Calculated properties

Task: estimate the HSE06 hybrid DFT result for MnAl3Sb3Se in R3m.
Answer: HSE06 birefringence at 248 nm 0.146 and refractive index n at 248 nm from the HSE06 band structure 2.56

Task: estimate the r2SCAN meta-GGA result for B2O3 in Cmcm.
Answer: mean atomic volume 10.0 A^3/atom
Experimentally, B2O3 (P3121) has a volume of 9.05 Å³/atom (diffraction).